DFT results

[PET-OMAD-S (machine-learned potential)] HfSnO4 (space group Cmmm), +3% biaxial strain in the (001) plane, other dimensions held: strain energy per atom = 26.39 meV atom⁻¹, direction-averaged in-plane stress σip (positive for tension) = 10.56 GPa
[GW (G₀W₀@PBE)] hexagonal BN: theoretical bandgap = 4.89 eV [experiment: band gap 6.4 eV (hexagonal, approximate)]
[rev-vdW-DF2] SrTiO3 (space group R3m), +0.75% biaxial strain in the (11-20) plane: mean atomic volume = 12.3 Å³ per atom [experiment: unstrained SrTiO3 (Pm-3m): volume 11.85 Å³/atom (diffraction)]
[GGA-PBEsol] tetragonal Mn2SeTe (space group No. 115), on the lattice of Cd2SeTe (remark: without LO-TO splitting): highest Γ-point phonon frequency = 168 cm^-1
[GGA-PBEsol] MgCoO2 (space group Pmc21): cell length a = 3.237 angstrom, cell length b = 5.552 angstrom, cell length c = 5.144 angstrom, mass per unit volume = 4.140 g/cm^3, nearest-neighbor distance averaged over all atoms = 1.949 angstrom, shortest O nearest-neighbour distance = 1.944 angstrom
[GGA-PBE] monoclinic SrC2, -3% uniaxial strain along [001], other dimensions held: nearest-neighbor distance averaged over all atoms = 1.752 angstrom, shortest Sr nearest-neighbour distance = 2.738 angstrom, first-shell Sr bond distance (max.) = 2.979 angstrom
[rigid-ion Morse (force field)] BaSr2Sn3O9 (space group P4/mmm), +3% biaxial strain in the (001) plane: mean atomic volume = 14.2 Å³ per atom
[GGA-PBEsol] tetragonal InGaTe2 (space group No. 140), +1.2% biaxial strain in the (001) plane: min. optical phonon freq. at Γ (imag. as negative) = -35.71 cm^-1
[GGA-PBE] hexagonal Laves phase Fe2Ta: mean atomic volume = 12.9 Å³ per atom
[PET-MAD-S 1.6 (machine-learned potential)] rhombohedral CuGaS2 (space group No. 160): mean atomic volume = 17.2 Å³ per atom [experiment: CuGaS2 (I-42d): volume 18.75 Å³/atom (diffraction)]
[GGA-PBE] Fe3AlO6 (space group R3), -1.6% uniaxial strain along [0001] (remark: doubtful): average electron effective mass = 3.98 m_0
[GGA-PBE] CdO (space group Fm-3m): mean atomic volume = 13.7 Å³ per atom [experiment: volume 12.94 Å³/atom (diffraction)]
[PET-OMat-S (machine-learned potential)] hexagonal WMoCo6 (space group No. 187), +2% uniaxial strain along [0001]: mean atomic volume = 11.6 Å³ per atom
[GGA-PBEsol] orthorhombic NbWMo (space group No. 42), +2.4% biaxial strain in the (001) plane: mean atomic volume = 16.5 Å³ per atom
[DFT-LDA] hexagonal ZnS (space group No. 194), started as P63/mmc (remark: doubtful: it includes the strain energy of another functional's geometry): formation energy from the elements = -0.62 eV atom⁻¹ [experiment: ZnS (phase not stated): formation enthalpy -1.051 eV/atom (298 K)]
[GGA-PBE] ScGaAlN3 (space group P3m1), +3.6% shear strain between [1-100] and [11-20]: nearest-neighbor distance averaged over all atoms = 2.100 angstrom, shortest Sc nearest-neighbour distance = 2.194 angstrom, first-shell Sc bond distance (max.) = 2.218 angstrom
[SevenNet-l3i5+D3(BJ) (machine-learned potential)] monoclinic Y2GeSiO7 (space group No. 12), C2/m order with 100% unlike pairs: formation energy from the elements = -2.97 eV atom⁻¹
[GGA-PBEsol] monoclinic YInAl2O6 (space group No. 8) (remark: doubtful): direction-averaged hole mass mh (harmonic mean) = 3.944 m_0
[GGA-PBE] rhombohedral TaTiCN (space group No. 160) (remark: doubtful: it includes the strain energy of another functional's geometry): formation energy from the elements = -1.12 eV atom⁻¹
[vdW-DF-cx] trigonal Hf3W3Al2C4 (space group No. 156): density of states within about 0.4 eV of the Fermi energy = 0.408 states/eV per atom
[RPBE] rhombohedral MgCdSnGeO6 (space group No. 146), +2% uniaxial strain along [1-100]: theoretical lowest direct band-gap energy E_dir = 1.660 eV
[CHGNet 0.3.0 (machine-learned potential)] half-Heusler TaFeSb, +3% uniaxial strain along [110]: strain energy per atom = 0.970 meV atom⁻¹, uniaxial normal stress (compression negative) = 0.650 GPa
[rev-vdW-DF2] monoclinic Mo2Sn3S10 (space group No. 12): formation energy from the elements = -0.61 eV atom⁻¹
[RPBE] monoclinic In7GaP6As2 (space group No. 6): average electron effective mass = 0.06 m_0
[r²SCAN] cubic CaCo2O4 (space group No. 227): mean atomic volume = 10.7 Å³ per atom
[PBE+D3(BJ)] Se (space group P3121), +3% biaxial strain in the (0001) plane: cell length a = 4.188 angstrom, cell length c = 5.053 angstrom, mass per unit volume = 5.126 g/cm^3, nearest-neighbor distance averaged over all atoms = 2.427 angstrom, shortest Se nearest-neighbour distance = 2.427 angstrom, first-shell Se bond distance (max.) = 2.427 angstrom [experiment: unstrained Se (gray, P3121): a = 4.36, c = 4.95 Å (298 K); unstrained Se (α, blue, hexagonal, P3121): density 4.79 g/cm³ (293 K)]
[RPBE] tetragonal CuCdS2 (space group No. 115), at 6 GPa: density of states within about 0.2 eV of the Fermi energy = 0.745 states/eV per atom, avg. Fermi velocity vF = 3.049 10⁵ m/s
[r²SCAN] orthorhombic Ti2VMoN2 (space group No. 44), +2% uniaxial strain along [010]: cell length a = 4.021 angstrom, cell length b = 4.339 angstrom, cell length c = 8.272 angstrom, mass per unit volume = 6.229 g/cm^3, nearest-neighbor distance averaged over all atoms = 2.004 angstrom, shortest Ti nearest-neighbour distance = 2.010 angstrom
[GGA-PBE] trigonal Cd3HgZn2S6 (space group No. 156): average electron effective mass = 0.11 m_0
[HSEsol] In3AsSb2 (space group Cc), P1 order with 56% unlike pairs (remark: doubtful: it includes the strain energy of another functional's geometry): relative energy E_rel (reference: Imm2 ordering) = -0.455 meV atom⁻¹
[GGA-PBEsol] orthorhombic FeCoNi (space group No. 38), -1.5% biaxial strain in the (001) plane: magnetic moment per atom = 1.53 Bohr magnetons per atom [experiment: unstrained Fe0.333Co0.333Ni0.333 (alloy, Fm-3m): saturation moment per atom 1.702 μB (5 K, SQUID magnetometry)]
[r²SCAN+rVV10] trigonal Ni2Al (space group No. 164), +4.5% uniaxial strain along [11-20], other dimensions held: density of states within about 0.2 eV of the Fermi energy = 0.613 states/eV per atom, strain energy per atom = 22.46 meV atom⁻¹, uniaxial normal stress (compression negative) = 13.63 GPa